Q: What does vdW-DF-cx give for PdMoNb$_6$ (space group I4/mmm, #139) (remark: doubtful: it includes the strain energy of another functional's geometry)?
A: The formation energy is -0.08 eV/atom.

Task: estimate the rev-vdW-DF2 result for GeH$_3$Cl (space group Cmc2$_1$, #36).
Answer: theoretical smallest direct gap 4.562 eV

Task: estimate the HSE06+D3 result for Mo$_2$ZrO$_8$ (space group P$\bar{3}$m1, #164).
Answer: lattice constant a 5.866 Å, lattice constant c 6.078 Å, density 3.769 g/cm³, mean distance to the nearest neighbour 1.771 Å, shortest distance from Zr to its first shell of neighbours 2.074 Å and longest distance from Zr to its first shell of neighbours 2.074 Å
When Mo2ZrO8 (phase not stated) is measured, the density is 3.9 g/cm³.

Task: estimate the DFT-HSE06 result for VHf$_4$S$_8$Te$_2$ (space group P3m1, #156).
Answer: magnetic moment 0.11 μB/atom

Q: What does SevenNet-l3i5 (machine-learned potential) give for RbIF (space group I4/mmm, #139)?
A: The volume is 31.6 Å³/atom.

Task: estimate the LDA+U result for MnGeCl$_4$ (space group C2/m, #12).
Answer: largest spin moment on one atom 4.580 μB

Task: estimate the DFT-HSE06 result for Ag$_2$TlRbTe$_2$ (space group Pmma, #51) (P2/m order with 50% unlike pairs) (remark: doubtful: a label or description may not fit the structure that was computed).
Answer: theoretical band gap 1.23 eV

Q: What does DFT (LDA) give for Sn$_6$CSe$_2$ (space group C2/m, #12) (remark: doubtful: it includes the strain energy of another functional's geometry)?
A: The formation energy is 0.20 eV/atom.

Task: estimate the DFT (LDA) result for full-Heusler Fe$_2$MnSi.
Answer: volume 10.2 Å³/atom
Experiment gives it a volume of 10.92 Å³/atom (diffraction).

Task: estimate the DFT (LDA) result for Ge$_8$SiC$_7$ (space group P3m1, #156) (-0.8% biaxial strain in the (0001) plane).
Answer: density of states within about 0.4 eV of the Fermi level 0.244 states/eV per atom

Q: What does rVV10 give for CCl$_4$ (space group I$\bar{4}$2m, #121)?
A: The theoretical smallest direct gap is 4.013 eV.

Task: estimate the BLYP+D3 result for SnZn$_4$SiO$_8$ (space group P3m1, #156).
Answer: volume 12.0 Å³/atom

Task: estimate the DFT-PBEsol result for Lu2Cr2C3 (space group C2/m) (+1.6% biaxial strain in the (100) plane, other dimensions held) (remark: doubtful: the average over energy may be far from the value at the Fermi level itself, and can even change the other way).
Answer: density of states within about 0.2 eV of the Fermi level 0.615 states/eV per atom

Q: What does DFT-PBEsol give for Sc$_2$Sr$_3$O$_5$Te (space group P4/mmm, #123)?
A: The formation energy is -3.01 eV/atom.

Q: What does HSE06+D3(BJ) give for SnW$_2$S$_6$ (space group P3m1, #156) (-1% biaxial strain in the (0001) plane)?
A: The theoretical smallest direct gap is 1.976 eV.

Q: What does DFT-PBEsol give for TaNbN2 (space group P-3m1) (+1.5% biaxial strain in the (11-20) plane)?
A: The density of states within about 0.2 eV of the Fermi level is 0.244 states/eV per atom, the energy relative to the unstrained cell is 9.262 meV/atom and the mean in-plane stress, positive in tension is 9.895 GPa.

Q: What does DFT-PBEsol give for TiW$_5$Ta (space group Fmm2, #42)?
A: The formation energy is -0.05 eV/atom.

Q: What does DFT-r2SCAN give for GaAgSeSO$_8$ (space group Cm, #8)?
A: The median energy of the optical transitions is 10.54 eV.

Q: What does MACE-MPA-0 (machine-learned potential) give for In$_2$LaTlCl$_6$ (space group R3, #146) (remark: without LO-TO splitting)?
A: The highest zone-center phonon is 227 cm-1.

Task: estimate the DFT-PBEsol result for UNi2P2 (space group I4/mmm) (+0.75% strain applied along the [110] axis).
Answer: lattice constant a 3.723 Å, lattice constant c 9.800 Å, density 10.20 g/cm³, mean distance to the nearest neighbour 2.378 Å, shortest distance from P to its first shell of neighbours 2.253 Å and longest distance from P to its first shell of neighbours 2.362 Å

Task: estimate the MACE-MPA-0 (machine-learned potential) result for InTmTe$_2$ (space group R$\bar{3}$m, #166).
Answer: lowest optical phonon at the zone centre (negative if imaginary) 41.44 cm⁻¹

Task: estimate the MACE-MPA-0 (machine-learned potential) result for Ca2ScMoO6 (space group C2/m).
Answer: shear modulus (Hill average) 70.27 GPa, Young's modulus (Hill average) 182.1 GPa, Poisson's ratio (Hill average) 0.295, longitudinal speed of sound in a polycrystal 7.623 km/s, transverse speed of sound in a polycrystal 4.108 km/s and elastic Debye temperature 586.1 K

Task: estimate the DFT-r2SCAN result for ZnCa$_2$Te$_3$ (space group Immm, #71).
Answer: theoretical band gap 0.98 eV

Q: What does PBEsol+U give for SnMgLi$_2$S$_4$ (space group Pc, #7)?
A: The hole mass (harmonic mean over directions) is 0.774 m_e.